crystal & space group & system & method & remark & result & experimental value \\
\hline
TiHfV2N4 & P3m1 & - & PBEsol & - & calculated electronic band gap 0.00 eV & - \\
La3As2Bi & P-3m1 & on the lattice of Y3As2Bi & HISS & - & density of electronic states g(E) within roughly 0.2 eV on either side of the Fermi level 0.124 states/eV per atom & - \\
Ti₃Zr₃Ge₂As & P6̄2m & +2% biaxial strain in the (0001) plane & PBEsol & - & density of electronic states g(E) within roughly 0.2 eV on either side of the Fermi level 0.394 states/eV per atom; mean in-plane stress (negative in compression) 4.537 GPa & - \\
AcCuF6 & C2/m & at 2.5 GPa & r²SCAN & - & net magnetization 0.00 μB/atom & - \\
D022 TaNi3 & I4/mmm & +2.4% biaxial strain in the (100) plane & EAM (force field) & - & V/N 12.1 Å³ per atom & unstrained TaNi3 (I4/mmm): volume = 12.26 Å³/atom (diffraction) \\
RbCsSb₂STe₃ & P1 & - & HSE06 & - & calculated electronic band gap 1.81 eV & - \\
TaSe₂ & R3̄m & - & optPBE-vdW & without LO-TO splitting & top zone-centre optical mode 255 cm⁻¹ & - \\
CdAl4As4S & R3m & - & PBEsol & - & elastic tensor component C13 39.50 GPa; elastic tensor component C33 134.3 GPa; elastic tensor component C44 29.49 GPa; Poisson's ratio (Voigt–Reuss–Hill average) 0.288; longitudinal wave speed cL in a polycrystal 5.403 km s⁻¹; speed of sound (shear waves, polycrystal) 2.947 km s⁻¹ & - \\
SrS₂ & I4/mcm & at 3 GPa & PBEsol+D3(BJ) & - & V/N 21.4 Å³ per atom & - \\
InMn & Pm3̄m & - & HSE06 & not the ground state & density of electronic states g(E) within roughly 0.4 eV on either side of the Fermi level 0.324 states/eV per atom; ω_max(Γ) of the simulation cell 148.0 cm⁻¹; largest atomic spin magnetic moment 4.555 μ_B & - \\
Al₅InN₄As₂ & R3 & - & PBEsol & - & V/N 15.8 Å³ per atom & - \\
Sc3Pd2Ni & P4/mmm & -2% uniaxial strain along [110] & optB88-vdW & - & V/N 17.1 Å³ per atom & - \\
CaLiAs & P4/nmm & - & DD-r²SCANH & - & calculated electronic band gap 2.21 eV & - \\
CuCd₂Pt₃ & P3̄m1 & on the lattice of Pt3Ag2Cu & PBEsol & - & lowest zone-centre optic mode frequency (negative when imaginary) 33.63 cm⁻¹ & - \\
Ga₆La & P4/mmm & - & PET-MAD-S 1.6 (machine-learned potential) & - & V/N 20.4 Å³ per atom & - \\
Zr₆CN₅ & P3̄1m & - & r²SCAN & - & density of electronic states g(E) within roughly 0.4 eV on either side of the Fermi level 0.255 states/eV per atom & - \\